trigonal GeSi3C3Sn in P3m1, -1% axial strain in the [0001] direction; PET-MAD-S 1.6 (machine-learned potential); volume 13.9 Å³ per atom
Se7O6F30 in R-3; rVV10; lowest optical phonon at the zone centre (negative if imaginary) 35.85 cm⁻¹
orthorhombic VAu2 in Cmcm, (010) in-plane biaxial strain of +3.6%, no out-of-plane cell relaxation; PBEsol+DMFT; largest lasting moment of a d shell in the paramagnet 2.638 μB; largest instantaneous moment of a d shell 2.989 μB
trigonal SnS2O6 in P-3m1; HSE06+BSE; binding energy of the lowest direct exciton 1.389 eV; energy of the lowest bright exciton 3.699 eV; onset of strong absorption (10 per μm) 3.516 eV; reflectance at 589 nm 9.758 %; refractive index at 589 nm 1.909
Ti8Co7Ir in I4/mmm, at 8 GPa; r2SCAN; density of states within about 0.4 eV of the Fermi level 0.648 states/eV per atom; spin polarisation near the Fermi level 65.48 %; largest spin moment on one atom 1.420 μB
WS2, sheet, +0.5% biaxial strain in its plane; r2SCAN; electron affinity 4.08 eV
CePt in Cmcm, +3.6% uniaxial strain along [100], other dimensions held; PBEsol; net magnetic moment 0.25 μB per atom
orthorhombic BaPbSn2O6 in Pmm2; TPSS (remark: doubtful); hole mass (harmonic mean over directions) 1.343 m_e
SrTa4O11 in P6322, +1% uniaxial strain along [1-100]; r2SCAN; volume 13.2 Å³ per atom [experiment: unstrained SrTa4O11 (P6322): volume 13.05 Å³/atom (295 K, diffraction)]
rhombohedral CdIn4Sb4S in R3m; PBEsol; formation energy -0.15 eV per atom
orthorhombic Ba2Pd3O5 in Cmmm, at 5 GPa; r2SCAN; longest distance from O to its first shell of neighbours 2.036 Å; change in volume -5.066 %
orthorhombic AsF3 in Ama2; evGW0@PBEsol (remark: doubtful: the result may owe much to the strain of another method's geometry); reflectance at 589 nm 3.432 %; refractive index at 589 nm 1.455; refractive index at 193 nm 1.562; extinction coefficient at 193 nm 0.000
rhombohedral HfTi2Cr2N5 in R3m, R3m chemical order, 10% hetero-pairs; r2SCAN (remark: not the ground state); density of states within about 0.4 eV of the Fermi level 0.297 states/eV per atom; spin polarisation near the Fermi level -0.28 %; largest spin moment on one atom 2.667 μB
CoAl6Ge2 in P-6, -4.5% uniaxial strain along [11-20], other dimensions held; r2SCAN; mean distance to the nearest neighbour 2.417 Å; shortest distance from Co to its first shell of neighbours 2.310 Å; longest distance from Co to its first shell of neighbours 2.499 Å
Nb3Al2 in P4/mbm, at 20 GPa; PBEsol; volume 15.2 Å³ per atom
rhombohedral Sc4RuCu2Zn in R-3m; WC; theoretical band gap 0.00 eV
orthorhombic V3CAs in Cmcm; r2SCAN+SOC; density of states within about 0.2 eV of the Fermi level 0.738 states/eV per atom
tetragonal PtPd2Ga in P4/mmm; PBEsol; elastic constant C13 182.2 GPa; elastic constant C33 268.6 GPa; elastic constant C44 91.67 GPa; Poisson's ratio (Hill average) 0.360; longitudinal speed of sound in a polycrystal 4.638 km/s; transverse speed of sound in a polycrystal 2.169 km/s
rhombohedral B4Al3NAs6 in R3m; r2SCAN; formation energy 0.09 eV per atom
Mg3Sn3Se2Te4 in C2/m; HSE06; shortest distance from Te to its first shell of neighbours 2.952 Å; longest distance from Te to its first shell of neighbours 3.221 Å
tetragonal MnCo2InN in P4/mmm; MS-B86bl (remark: doubtful: it includes the strain energy of another functional's geometry); formation energy 0.00 eV per atom
orthorhombic MoCu5 in Cmmm; PBEsol; formation energy 0.25 eV per atom
orthorhombic CS2 in Pnma; HSE06+D3; lowest optical phonon at the zone centre (negative if imaginary) 21.71 cm⁻¹
tetragonal Rh5GaAs in P4/mmm; PET-OMat-S (machine-learned potential); lowest optical phonon at the zone centre (negative if imaginary) 95.73 cm⁻¹
tetragonal Ca4Hf3O10 in I4/mmm, with the lattice vectors of Sr4Hf3O10; PBEsol; theoretical smallest direct gap 3.894 eV
trigonal Pd4CuIn5 in P3m1, +1% equibiaxial strain in (0001); r2SCAN; lattice constant a 3.261 Å; lattice constant c 20.44 Å; density 9.380 g/cm³; mean distance to the nearest neighbour 2.712 Å; shortest distance from In to its first shell of neighbours 2.688 Å; longest distance from In to its first shell of neighbours 2.777 Å
Mg2SnCdTe4 in C2/m; PBEsol; formation energy -0.54 eV per atom
W3S2Se2Te2 in P3m1, -3% biaxial strain in the (0001) plane, other dimensions held; r2SCAN+D3(BJ); mean distance to the nearest neighbour 2.538 Å; shortest distance from W to its first shell of neighbours 2.416 Å; longest distance from W to its first shell of neighbours 2.681 Å
trigonal BaPbAu2As2 in P-3m1, (11-20) in-plane biaxial strain of +1.6%, no out-of-plane cell relaxation; MVS; theoretical band gap 0.00 eV
tetragonal Pt2CoAl4 in P4/mmm; PBEsol; bulk modulus 163 GPa
Ti2FeIr2PdZnGa in I212121, +2.4% uniaxial strain along [100]; HSE06; net magnetic moment 0.23 μB per atom
Cu2Cr3VS8 in R-3m; HSE12; volume 17.2 Å³ per atom